Simulation summary

Hf2Pb [I4/mcm, no. 140] was studied in DFT-HSE06, where its density of states within about 0.4 eV of the Fermi energy equals 0.304 states/eV per atom.
RbZn4P2As [P4/mmm, no. 123] was studied in PET-OMat-S (machine-learned potential), where its stiffness matrix element C44 equals 8.65 GPa, its polycrystalline Poisson's ratio ν (Hill average) equals 0.293, its aggregate compressional wave velocity VP equals 3.682 km/s, its isotropic aggregate VS equals 1.993 km/s and its ΘD (elastic) equals 235.6 K.
Within r²SCAN+rVV10, CoGe2I6 [C2/m, no. 12] (remark: without LO-TO splitting) is found to have a highest phonon wavenumber at q = 0 (without LO–TO splitting) of 178 cm-1.
Within SevenNet-0 (machine-learned potential), V3Cu2 [I4/mmm, no. 139] is found to have a stiffness matrix element C44 of 36.43 GPa, a polycrystalline Poisson's ratio ν (Hill average) of 0.409, an aggregate compressional wave velocity VP of 6.334 km/s, an isotropic aggregate VS of 2.489 km/s and a ΘD (elastic) of 357.4 K.
Li2LaRhO4 [P2/m] was studied in WC, where its hole effective mass (harmonic mean over directions) equals 3.558 m₀.
Within DFT-r2SCAN, B4PAs2Sb [Pmm2] (+1% biaxial strain in the (100) plane, other dimensions held) is found to have a computed energy gap of 0.75 eV.
yttrium orthoaluminate (YAlO3) [P3m1, no. 156] (-1% biaxial strain in the (0001) plane) was studied in DFT-r2SCAN, where its E_strain equals 2.582 meV per atom and its ⟨σ∥⟩ (tension positive) equals -3.300 GPa.
ordered Ba0.5Ca0.5As [P-6m2, no. 187] was studied in vdW-DF3-opt1, where its atomic volume equals 30.6 Å3/atom.
Within GFN1-xTB (tight binding), boron nitride (BN) [P-6m2, no. 187] (-3% uniaxial strain along [1-100]) is found to have an atomic volume of 9.1 Å3/atom. In experiments on unstrained BN (F-43m), the volume is 5.91 Å³/atom (diffraction).
KSrPdAg [Amm2, no. 38] was studied in DFT-PBEsol, where its min. optical phonon freq. at Γ (imag. as negative) equals 70.48 cm-1, its λe-ph equals 0.176 and its mean free path of electrons at 300 K equals 17.25 nm.
PbSnO3 [C2/m] was studied in vdW-DF-cx, where its computed energy gap equals 2.03 eV. As measured, PbSnO3 (Fd-3m) has a band gap of 2.8 eV (powder, UV-vis diffuse reflectance).
Within HISS, MnPtF6 [R-3] (+1% uniaxial strain along [11-20]) is found to have an atomic volume of 14.4 Å3/atom. Experimentally, unstrained MnPtF6 (R-3) has a volume of 13.30 Å³/atom (diffraction).